Calculated properties

Formula & Space group & System & Method & Remark & Result & experiment \\
\hline
PtPdTe2Se2 & Pm & at 1.5 GPa & DFT (PBE) & - & D(E) averaged from about 0.2 eV below to about 0.2 eV above E$_F$ 0.421 states/eV per atom & - \\
ZnIn$_2$SnO$_6$ & P-6m2, #187 & at 5 GPa & r2SCAN meta-GGA & - & volume per atom 12.4 Å^3/atom & - \\
wurtzite InSb & P63mc & +3.6% uniaxial strain along [11-20] & DFT (PBE) & without LO-TO splitting & highest optical phonon frequency at Γ 162 cm⁻¹ & unstrained InSb (zincblende, F-43m): highest zone-centre phonon 179.6 cm⁻¹ (300 K, polarized micro-Raman) \\
tetragonal Ruddlesden-Popper Sr3Hf2O7 & I4/mmm & -1.2% uniaxial strain along [110] & DFT (PBE) & - & volume per atom 14.9 Å^3/atom & - \\